Simulation summary

WC gives RuCoNi (P3m1) (+1% biaxial strain in the (0001) plane) a computed bandgap of 0.00 eV. r2SCAN meta-GGA predicts that monoclinic ordered Hf<sub>0.5</sub>Zr<sub>0.5</sub>O<sub>2</sub> (Pc, No. 7) (-1% biaxial strain in the (001) plane) has a computed bandgap of 4.53 eV. LAK predicts that BaCaTi2O6 (P4/mmm) (-0.8% uniaxial strain along [110]) has a computed bandgap of 2.41 eV. HSEsol predicts that tetragonal CdK<sub>2</sub>SiSe<sub>4</sub> (I-4, No. 82) has a computed bandgap of 2.82 eV. HSE06@PBE gives monoclinic Zn<sub>4</sub>Cd<sub>2</sub>PbSnTe<sub>8</sub> (Pm, No. 6) (+1.2% biaxial strain in the (010) plane) a computed bandgap of 1.35 eV. RPBE predicts that tetragonal ordered SrHf<sub>0.5</sub>Zr<sub>0.5</sub>O<sub>3</sub> (P4/mcc, No. 124) has a computed bandgap of 3.88 eV. When HfO2 (P21/c) at ambient pressure is measured, the band gap is 5.9 eV. GW (G₀W₀@PBE) gives HfO2 (P42/nmc) (at 12 GPa) a computed bandgap of 6.27 eV. Measurements on unstrained Ga2O3 (α, corundum, R-3c) find a band gap of 5.1 eV. DFT (PBE) predicts that corundum-type gallium sesquioxide (-1.5% biaxial strain in the (11-20) plane) has a computed bandgap of 2.49 eV. rev-vdW-DF2 predicts that SnGeTe4 (Cmc21) (+1.5% biaxial strain in the (010) plane) has a computed bandgap of 0.00 eV. PBE+D3(BJ) predicts that trigonal Sn<sub>3</sub>S<sub>4</sub>Se<sub>2</sub> (P3m1, No. 156) (+3.6% biaxial strain in the (0001) plane) has a computed bandgap of 0.46 eV. DFT-LDA gives monoclinic Zn<sub>3</sub>Cd<sub>4</sub>BeTe<sub>8</sub> (Pm, No. 6) (-2% biaxial strain in the (100) plane) a computed bandgap of 0.94 eV. HSE06@PBE predicts that a two-dimensional crystal of BiSbTe<sub>3</sub> has a computed bandgap of 1.16 eV. Experimentally, Ga0.25Al0.75N (alloy, wurtzite, P63mc) has a band gap of 5.25 eV (film, 300 K, deep-UV photoluminescence). HSE06@PBE gives tetragonal ordered Ga<sub>0.25</sub>Al<sub>0.75</sub>N (P-4m2, No. 115) (at 20 GPa) a computed bandgap of 4.58 eV. HSE06 hybrid DFT gives trigonal HgGeSb<sub>2</sub>Te<sub>5</sub> (P3m1, No. 156) a computed bandgap of 0.00 eV. DFT (PBE) gives tetragonal ordered Ba<sub>0.25</sub>Sr<sub>0.25</sub>Ca<sub>0.5</sub>TiO<sub>3</sub> (I4/mmm, No. 139) (+1% biaxial strain in the (001) plane) a computed bandgap of 1.79 eV. HSEsol gives Ga2AlAs3 (Imm2) (+1.6% biaxial strain in the (001) plane) a computed bandgap of 1.41 eV. PBE0@PBE predicts that cotunnite-type barium dihydride has a computed bandgap of 4.48 eV. TPSS gives orthorhombic barium lead oxide (Imma, No. 74) a computed bandgap of 0.22 eV. DFT (PBE) predicts that orthorhombic ordered Ge<sub>0.5</sub>Si<sub>0.5</sub>O<sub>2</sub> (Cmmm, No. 65) (on the lattice of ZrSiO4) has a computed bandgap of 0.61 eV. In experiments on BaZr0.5Ti0.5O3 (alloy, Pm-3m), the band gap is 3.3 eV (diffuse reflectance). DFT (PBE) predicts that orthorhombic ordered BaZr<sub>0.5</sub>Ti<sub>0.5</sub>O<sub>3</sub> (Pmm2, No. 25) has a computed bandgap of 2.23 eV. DFT (PBEsol) gives tetragonal Rh<sub>2</sub>LaB<sub>2</sub>C (I4/mmm, No. 139) a computed bandgap of 0.00 eV. AM05 gives rhombohedral Sn<sub>2</sub>Au<sub>3</sub>Co<sub>3</sub> (R-3m, No. 166) a computed bandgap of 0.00 eV. DFT-LDA predicts that Mo2SSe3 (P3m1) has a computed bandgap of 0.60 eV. DFT (PBE) predicts that a 2D sheet of WVS₂Se₂ (+1% in-plane uniaxial strain perpendicular to the shortest lattice vector) has a computed bandgap of 0.00 eV.